Q: What does r²SCAN give for RuNiCu$_{2}$Al$_{4}$ (Pmmm, no. 47)?
A: The density of electronic states g(E) within roughly 0.2 eV on either side of the Fermi level is 0.318 states/eV per atom.

Task: estimate the r2SCAN-L result for Hf$_{3}$TiP$_{4}$ (P3m1, no. 156) (at 2.5 GPa).
Answer: density of electronic states g(E) within roughly 0.2 eV on either side of the Fermi level 0.304 states/eV per atom

Task: estimate the GFN1-xTB (tight binding) result for GeSi$_{5}$C$_{2}$ (Amm2, no. 38).
Answer: density of electronic states g(E) within roughly 0.2 eV on either side of the Fermi level 0.155 states/eV per atom

Task: estimate the GGA-PBEsol result for fct FePt (on the lattice of RuPt).
Answer: density of electronic states g(E) within roughly 0.2 eV on either side of the Fermi level 0.654 states/eV per atom, ⟨v$_{F}$⟩ 5.072 10⁵ m/s, spin polarization near the Fermi level -39.76 % and largest on-site spin moment 2.969 μB
Experimentally, FePt (P4/mmm) has an ordered moment of 2.8 μB (for Fe, by neutron diffraction, on a bulk sample).

Task: estimate the DFT-LDA result for BaNiS3 (P63/mmc).
Answer: density of electronic states g(E) within roughly 0.2 eV on either side of the Fermi level 0.445 states/eV per atom

Q: What does r²SCAN give for T′-La$_{2}$CuO$_{4}$ (I4/mmm, no. 139) (-2% biaxial strain in the (001) plane)?
A: The density of electronic states g(E) within roughly 0.2 eV on either side of the Fermi level is 0.100 states/eV per atom, the strain energy per atom is 12.14 meV atom⁻¹ and the average in-plane stress (tensile positive) is -6.944 GPa.

Task: estimate the HISS+SOC result for Ca3ZnAl3Ge2 (P-62m).
Answer: density of electronic states g(E) within roughly 0.2 eV on either side of the Fermi level 0.247 states/eV per atom

Q: What does r²SCAN give for RuPdZnGa (F-43m)?
A: The density of electronic states g(E) within roughly 0.2 eV on either side of the Fermi level is 0.327 states/eV per atom, the ⟨v$_{F}$⟩ is 6.638 10⁵ m/s, the orientationally averaged unscreened plasma frequency is 5.605 eV and the directionally averaged resistivity–mean free path product is 11.79 10⁻¹⁶ Ω m².

Task: estimate the LDA+SOC result for TiNiIrSn (I-4m2, no. 119) (remark: doubtful: the average over energy may be far from the value at the Fermi level itself, and can even change the other way).
Answer: density of electronic states g(E) within roughly 0.2 eV on either side of the Fermi level 0.902 states/eV per atom

Task: estimate the GGA-PBEsol result for CoB (Pnma, no. 62) (+3% biaxial strain in the (010) plane, other dimensions held).
Answer: density of electronic states g(E) within roughly 0.2 eV on either side of the Fermi level 0.264 states/eV per atom, strain energy per atom 29.00 meV atom⁻¹ and average in-plane stress (tensile positive) 19.05 GPa

Task: estimate the WC result for InVSe$_{2}$ (P-6m2, no. 187) (+2.25% shear strain between [0001] and [1-100]).
Answer: density of electronic states g(E) within roughly 0.2 eV on either side of the Fermi level 0.559 states/eV per atom and ⟨v$_{F}$⟩ 3.484 10⁵ m/s

Q: What does r2SCAN+rVV10 give for FeCo$_{3}$Mn$_{4}$ (Im-3m, no. 229) (remark: doubtful)?
A: The density of electronic states g(E) within roughly 0.2 eV on either side of the Fermi level is 0.640 states/eV per atom, the spin polarization near the Fermi level is 87.00 % and the largest on-site spin moment is 3.195 μB.